Q: What does r2SCAN meta-GGA give for rhombohedral AgBe₃AlO₅ (#160)?
A: The formation energy is -2.63 eV per atom.

Task: estimate the r2SCAN meta-GGA result for La5AuTe4 (I4/mmm).
Answer: formation energy -1.62 eV per atom

Task: estimate the r2SCAN meta-GGA result for Ca2Nb2O7 (Cc).
Answer: formation energy -3.16 eV per atom
When Ca2Nb2O7 (P21) is measured, the formation enthalpy is -3346 kJ/mol, or -3.153 eV/atom (298.15 K).

Task: estimate the r2SCAN meta-GGA result for tetragonal NiCu₂ZnGa (#107).
Answer: formation energy -0.17 eV per atom

Q: What does optB86b-vdW give for CaAuI (P-3m1)?
A: The formation energy is -1.13 eV per atom.

Task: estimate the r2SCAN meta-GGA result for orthorhombic HgGaAlGeAs₄ (#16).
Answer: formation energy -0.22 eV per atom

Q: What does DFT (PBEsol) give for α-neodymium metaborate?
A: The formation energy is -2.80 eV per atom.

Task: estimate the r2SCAN meta-GGA result for tetragonal Pt₂GaGe₃ (#115).
Answer: formation energy -0.40 eV per atom

Q: What does r2SCAN meta-GGA give for orthorhombic GdCuO₂ (#62)?
A: The formation energy is -2.49 eV per atom.

Task: estimate the r2SCAN+U result for orthorhombic Li₄Fe₂TeO₈ (#55).
Answer: formation energy -1.83 eV per atom

Q: What does r2SCAN meta-GGA give for monoclinic YGeO₂(AsO₄) (#11)?
A: The formation energy is -2.17 eV per atom.

Task: estimate the r2SCAN meta-GGA result for tetragonal PtZn₄ (#87).
Answer: formation energy -0.35 eV per atom

Task: estimate the HSE06 hybrid DFT result for trigonal MgInAsSe (#156).
Answer: formation energy -0.82 eV per atom

Q: What does r2SCAN meta-GGA give for cubic LiTb₄Ga₆Al₆ (#229)?
A: The formation energy is -0.54 eV per atom.

Q: What does r2SCAN meta-GGA give for rhombohedral ScZr₂B₄C (#166)?
A: The formation energy is -0.96 eV per atom.

Q: What does r2SCAN meta-GGA give for Al3Te5 (Pmma)?
A: The formation energy is -0.51 eV per atom.